Task: estimate the PW91 result for trigonal ordered In0.5Ga0.5P0.5As0.5 [P3m1].
Answer: volume 25 Å³/atom

Task: estimate the LDA result for tetragonal Ba2HfO4 [I4/mmm].
Answer: volume 16 Å³/atom

Task: estimate the GGA-PBEsol result for zinc-blende aluminium arsenide [F-43m] (uniaxially strained by -1.5% along [110]).
Answer: volume 23 Å³/atom
As measured, unstrained AlAs (F-43m) has a volume of 22.67 Å³/atom (diffraction).

Q: What does GGA-PBE give for cubic Cs2TeI6 (cesium hexaiodotellurate(IV)) [Fm-3m]?
A: The volume is 49 Å³/atom.